Calculated properties

tetragonal Ga2AlBN4 (P-42m)
functional: PBEsol+D3
volume: 10 Å³/atom

hexagonal CaCu2Au3 (P6/mmm), on the lattice of CaCu2Zn3
functional: GAM
density of states within about 0.2 eV of the Fermi level: 0.326 states/eV per atom

tetragonal GaAlN2 (P-4m2)
functional: SG4
volume: 11 Å³/atom

rhombohedral Na2LiRhCl6 (R3)
functional: r2SCAN+rVV10+SOC
remark: doubtful
mean electron mass: 3.95 m_e

Hg2SeTe (P3m1), at 0.5 GPa
functional: DFT (r2SCAN)
lowest optical phonon at the zone centre (negative if imaginary): 14.40 cm⁻¹

tetragonal niobium monosulfide (I4_1md)
functional: SCAN+rVV10
volume: 15 Å³/atom
measured: NbS (P-6m2): volume 15.55 Å³/atom (diffraction)

tetragonal K2TeBr4I2 (I4/m)
functional: hybrid DFT (HSE06)
bulk modulus: 8 GPa

orthorhombic SrMgSe4 (I222)
functional: DFT (r2SCAN)
static permittivity: 12

Na2CdSTe (P3m1)
functional: MACE-MPA-0 (machine-learned potential)
volume: 28 Å³/atom

trigonal SrGe2S3 (P-3m1)
functional: DFT-LDA
energy of formation: -0.9 eV/atom

LaBN2 (R-3m)
functional: DFT (r2SCAN)
lowest optical phonon at the zone centre (negative if imaginary): 197.4 cm⁻¹
mean lattice thermal conductivity at 300 K: 16.74 W/(m K)
lattice thermal conductivity across the c axis at 300 K: 15.48 W/(m K)
mean lattice thermal conductivity at 300 K with a single isotope of each element: 16.79 W/(m K)

tetragonal lithium tetraiodoaluminate (I-4)
functional: PET-OMat-S (machine-learned potential)
volume: 45 Å³/atom

Cs2K3NaH4F2 (C2)
functional: DFT (r2SCAN)
volume: 23 Å³/atom

V3Mo5 (P4/mmm), -1% biaxial strain in the (001) plane
functional: SevenNet-0 (machine-learned potential)
energy relative to the unstrained cell: 2.287 meV/atom
mean in-plane stress, positive in tension: -2.473 GPa

In3Al2N4As (R3m), -3% biaxial strain in the (10-10) plane
functional: DFT (r2SCAN)
volume: 15 Å³/atom

18R-zinc sulphide (R3m)
functional: MS-B86bl
calculated smallest direct gap: 2.594 eV
measured: ZnS (sphalerite, F-43m): band gap 3.67 eV

ZrTiZnN (P2/m)
functional: DFT (PBEsol)
energy of formation: -1.1 eV/atom

SrLiBi (I41md)
functional: HISS
mean electron mass: 0.11 m_e

cubic MgYPdAg (F-43m)
functional: SevenNet-0 (machine-learned potential)
bulk modulus: 72 GPa

tetragonal NbNi4 (I4/m), on the lattice of NbPt4
functional: hybrid DFT (HSE06)
remark: without LO-TO splitting
top optical phonon: 131 cm-1

rhombohedral LiThNSe (R-3m)
functional: DFT (r2SCAN)
mean electron mass: 0.58 m_e

β-aluminium titanate (Cmcm), +2.4% uniaxial strain along [010], other dimensions held
functional: B1WC
calculated smallest direct gap: 4.771 eV

trigonal Zn2Cd4SeTe5 (P3m1), +3% biaxial strain in the (0001) plane
functional: hybrid DFT (HSE06)
volume: 33 Å³/atom

trigonal CdZn3Se3Te (P3m1), +0.75% uniaxial strain along [11-20]
functional: DFT (r2SCAN)
remark: without LO-TO splitting
top optical phonon: 225 cm-1

tetragonal EuCuSF (P4/nmm)
functional: hybrid DFT (HSE06)
calculated band gap: 2.1 eV

triclinic AlBrI2 (P-1)
functional: DD-r2SCANH
calculated band gap: 5.8 eV

Sc2ZrAlC (P4/mmm)
functional: DFT (PBEsol)
phonon-limited resistivity at 300 K: 26 μΩ cm

monoclinic Pb3Sn3SeS5 (Cm), -1.5% biaxial strain in the (100) plane
functional: DFT (PBEsol)
energy relative to the unstrained cell: 2.917 meV/atom
mean in-plane stress, positive in tension: -1.256 GPa

trigonal In3AlP4 (P3m1)
functional: SCAN+rVV10
calculated smallest direct gap: 1.503 eV
measured: In3AlP4 (alloy, P63mc): band gap 2.05 eV (nanostructure, 300 K, cathodoluminescence)

Li3SbS4 (P-43m), +1% biaxial strain in the (001) plane
functional: DFT (PBEsol)
energy relative to the unstrained cell: 0.467 meV/atom
mean in-plane stress, positive in tension: 0.347 GPa

monoclinic Zr2SSe3 (C2/m)
functional: PET-OMat-S (machine-learned potential)
remark: doubtful: it includes the strain energy of another functional's geometry
energy of formation: -1.4 eV/atom

triclinic SnC2N2Se2 (P-1)
functional: mBJ
calculated smallest direct gap: 2.746 eV